DFT results

## MgZnTe2 (R3m), Ga substituting for Zn (site 1 of 2), 1 in 8
r²SCAN+D3(BJ)-ATM results
remark: doubtful: the moment doesn't fit the electron count, so bands are partly filled on this k-mesh
net spin magnetic moment per cell: 0.596 μB
largest local spin magnetic moment μ_spin: 0.139 μB

## BiSbTe3 (P21/m), 2D slab, 1 layer
DFT-LDA results
E_vac − E_VBM: 5.3 eV

## In3AlGa2P3As3 (P31m), (10-10) surface, 18.5 Å film
DFT (PBE) results
E_vac − E_VBM: 4.8 eV

## PtNiGeSi (P4mm), (110) surface, 4.8 Å film
DFT (PBE) results
surface energy γ: 0.7 J m-2

## N3NbZr2(10-10) (P-3m1), 11.0 Å film
optB88-vdW results
density of states within about 0.2 eV of the Fermi energy: 0.455 states/eV per atom

## Al3Se5TeTl3 (Cm)
revPBE+D3(BJ) results
average electron effective mass: 0.14 m₀

## C2GeSn (Cm)
DFT-LDA results
V/N: 13 A^3/atom

## Mo2S3Se3W (Cm), 2D slab, 2 layers
HSEsol results
computed VBM–CBM gap: 1.4 eV

## BaSrTi2O6 (BST50) (P4/mmm)
DFT (PBEsol) results
V/N: 12 A^3/atom

## GeO4Zr(0 1 0) (P21/m), 5.6 Å film
DFT (PBE) results
E_vac − E_VBM: 6.9 eV

## GeSi3TaTi(1 0 0) (C2), 8.5 Å film
PET-OMAD-S (machine-learned potential) results
surface energy γ: 2.0 J m-2

## rock-salt sodium chloride(1 1 0) (Fm-3m), 15.8 Å film
LAK results
computed VBM–CBM gap: 5.2 eV
lab value: bulk NaCl (Fm-3m): band gap 8.5 eV

## Ga2SSe2 (P1)
DFT (PBE) results
ρ: 4.387 g/cc
average nearest-neighbor distance: 2.395 Å
a-axis lattice constant: 6.631 Å
lattice constant b: 6.724 Å
lattice parameter c: 6.749 Å
mean interatomic distance between selenium and its 2 nearest neighbouring atoms: 2.430 Å

## InGa2Al2P2As3 (Pm)
PET-OMAD-S (machine-learned potential) results
K0: 68 GPa

## ZrNbC2 (R-3m), Ti substituting for Nb, 1 in 7
DFT (PBEsol) results
substitution energy: -0.3 eV

## AgO (P42/mmc), (101) surface, 5.6 Å film
SevenNet-l3i5 (machine-learned potential) results
surface energy γ: 0.3 J m-2

## AlB2N3 (I-4m2), Si_Al center, 1 in 5
MACE-MPA-0 (machine-learned potential) results
substitution energy: 0.6 eV

## SiGe (Pmma)
HSE03 results
computed VBM–CBM gap: 0.8 eV
lab value: Si0.5Ge0.5 (alloy, amorphous): optical gap 1.45 eV (film, hydrogenated a-Si,Ge:H, about 50 at.% Ge, glow discharge, Tauc plot)

## Ge5SiSn2 (R3m)
DFT (PBEsol) results
remark: doubtful
density of states within about 0.4 eV of the Fermi energy: 0.136 states/eV per atom

## Al6P2As3Sb (Cm)
r2SCAN meta-GGA results
average electron effective mass: 0.33 m₀

## GaInSe2 (P63mc), under -1.5% of biaxial strain in the (0001) plane
DFT-LDA results
computed widest gap in the density of states around EF: 0.531 eV
computed electronic gap between occupied and empty levels: 0.531 eV

## In2CuIrSn2 (R-3m), (11-20) surface, 9.0 Å film
DFT-LDA results
average nearest-neighbor distance: 2.658 Å
film thickness t from the outermost nuclear positions: 6.877 Å
shortest interatomic distance: 2.636 Å

## 1T-TiSe2 (P-3m1)
r²SCAN+rVV10 results
density of states within about 0.4 eV of the Fermi energy: 0.256 states/eV per atom

## N3Sc2Y (P4/mmm), Va_Y^{0} center, 48-atom cell, from the pure elements
PET-OMat-S (machine-learned potential) results
ΔEf: 8.5 eV

## S4SeSn2Te3Zr2, 2D slab
DFT (PBEsol) results
density of states within about 0.4 eV of the Fermi energy: 0.289 states/eV per atom
mixing enthalpy ΔH_mix with respect to ZrSnS2Se2 and ZrSnS2Te2 in the same 2D structure: 0.830 meV/atom

## β-silicon nitride(0001) (P63/m), 7.3 Å film
DFT (PBEsol) results
E_vac − E_VBM: 5.8 eV

## GeSiSn2(11-20) (P3m1), 4.3 Å film, hydrogen-capped
PET-OMat-S (machine-learned potential) results
E_surf with the bulk solid and H2 molecules as reference states: 0.134 J m-2

## Ge2S5Sc2 (P-3m1)
optB88-vdW results
computed widest gap in the density of states around EF: 1.069 eV
computed electronic gap between occupied and empty levels: 1.069 eV

## Ba2HfO6Zr (P4/mmm)
mBJ results
remark: doubtful
average electron effective mass: 0.63 m₀

## Zn2SeTe (P3m1), (11-20) surface, 6.2 Å film
PW91 results
E_vac − E_VBM: 5.6 eV

## HfN5Ti4 (I4/m)
PET-OMat-S (machine-learned potential) results
elastic tensor component C44: 128.4 GPa
Voigt-Reuss-Hill Poisson ratio ν_VRH: 0.266
vL (polycrystal): 7.962 km/s
vt (polycrystal): 4.493 km/s
Debye temperature from elastic constants: 688.4 K

## NaAuTe (P63/mmc), (11-20) surface, 7.1 Å film
PET-OMat-S (machine-learned potential) results
surface energy γ: 0.1 J m-2